GeSeS in Pnna | HSE06 | computed E_gap: 1.5 eV
GaSe2 in Pnnm | HSE06 | computed E_gap: 0.5 eV
Na3AgMo4O12 in Im-3 | r2SCAN | computed E_gap: 0.0 eV
Fe2TaGa in Fm-3m, spin-restricted | r2SCAN | computed E_gap: 0.4 eV
Ag6Cd3Sb4Se9S3 in R3 | HSE06 | computed E_gap: 1.5 eV
Ti2TaO2N3 in Cmcm | HSE06 | computed E_gap: 2.2 eV
HgCd3Te4 in P-43m | HSE06 | computed E_gap: 1.1 eV; vs observed: Cd0.75Hg0.25Te (alloy, F-43m): optical gap = 1.15 eV (film, electrodeposited as x = 0.72, annealed at 300 C with Hg loss, optical absorption)
Na2GeBrCl3 in Cm | G0W0 with spin-orbit coupling | computed E_gap: 4.1 eV
Pt3Hf2SnS12 in C2/m | r2SCAN+rVV10 | computed E_gap: 0.7 eV
SrSi2 in P-3m1 | r2SCAN+rVV10 | computed E_gap: 0.0 eV; vs observed: SrSi2 (P4332): band gap = 0.04 eV (polycrystal, electrical transport)
Cs2Se6O12(SeO4) in P3 | HSE06 | computed E_gap: 5.1 eV
LiAg2SbSeS3 in P21/c | HSE06 | computed E_gap: 1.8 eV